Calculated properties

DFT-PBEsol predicts that Na [Im-3m] (at 6 GPa) has a bulk modulus of 27 GPa. Experimentally, Na (Im-3m) at ambient pressure has a bulk modulus of 6.6 GPa (isothermal).
DFT-r2SCAN gives CaCuP [P63/mmc] an energy of formation of -1.00 eV/atom.
DFT-PBEsol gives Mo2N [P42/mnm] a lowest optical phonon at the zone centre (negative if imaginary) of -97.53 cm⁻¹.
DFT (LDA) predicts that ZnMgO2 [P4/mmm, #123] ((110) biaxial strain, ε∥ = +2.4%, ε⊥ = 0) has an energy relative to the unstrained cell of 13.05 meV/atom and a mean in-plane stress, positive in tension of 8.655 GPa.
AM05 predicts that Sr [Fm-3m, #225] has a volume of 47.7 Å³/atom. In the lab, Sr (Fm-3m) shows a volume of 56.32 Å³/atom (diffraction).
DFT-r2SCAN predicts that WZrN [P3m1, #156] has a resistivity from phonons at 300 K (in the basal plane) of 27.39 μΩ cm, a resistivity from phonons at 300 K (along c) of 20.03 μΩ cm, an electron-phonon coupling constant λ of 0.556 and an electrons' mean free path at 300 K of 5.554 nm.
PET-OMat-S+D3(BJ) (machine-learned potential) gives CdS [P63/mmc, #194] an energy relative to the wurtzite structure of 101.1 meV/atom.
HSE06@PBE gives B3 ZnO ((111)-plane biaxial strain: +1.5%) a calculated band gap of 2.36 eV. As measured, unstrained ZnO (zinc blende, F-43m) has a band gap of 3.27 eV.
mBJ predicts that CdCS3 [R-3c] has a mean electron mass of 0.67 m_e.
PET-OMat-S (machine-learned potential) predicts that rock-salt NbC [Fm-3m] (+1.6% biaxial strain in the (001) plane) has a volume of 11.7 Å³/atom. When unstrained NbC (Fm-3m) is measured, the volume is 11.16 Å³/atom (diffraction).
DFT-r2SCAN predicts that RuZrN [P4/nmm, #129] has a density of states within about 0.2 eV of the Fermi level of 0.621 states/eV per atom, a spin polarisation near the Fermi level of -4.53 % and a largest spin moment on one atom of 0.512 μB.
DFT-PBEsol gives WTiN [I41md, #109] a resistivity times mean free path, ρλ (in the basal plane) of 12.21 10⁻¹⁶ Ω m², a resistivity times mean free path, ρλ (along c) of 14.41 10⁻¹⁶ Ω m², a Poisson's ratio (Hill average) of 0.292, a longitudinal speed of sound in a polycrystal of 6.181 km/s, a transverse speed of sound in a polycrystal of 3.350 km/s and an elastic Debye temperature of 489.8 K.